Simulation summary

| compound | space group | case | expt. | theory | calculated band gap [eV] |
|---|---|---|---|---|---|
| rutile titanium(IV) oxide | No. 136 | - | band gap = 3.0 eV (rutile, bulk) | DFT-HSE06 | 3.40 |
| BaPbRu2O6 | No. 125 | - | - | DFT-HSE06 | 0.00 |
| Cs2PbSnI6 | No. 83 | at a pressure of 4 GPa | Cs2PbSnI6 (alloy, Pnma): band gap = 1.35 eV (film, optical absorption onset) | mBJ | 0.38 |
| CdZrO2Br2 | No. 99 | at a pressure of 1 GPa | - | HSE06@PBE | 2.94 |
| caesium iodide | No. 225 | ε_biax = -3% in the (001) plane | CsI (B2 (CsCl type), Pm-3m): band gap = 6.4 eV (at zero pressure) | GW (G₀W₀@PBE) | 5.98 |
| orthorhombic perovskite sodium metatantalate | No. 62 | - | band gap = 4.1 eV (orthorhombic, direct) | HSE06@PBE | 4.51 |
| rhombohedral barium metatitanate | - | - | BaTiO3 (P4mm): band gap = 3.2 eV (undoped) | DFT-HSE06 | 3.97 |
| W2MoS6O3 | No. 65 | at a pressure of 3 GPa | - | DFT-r2SCAN | 0.00 |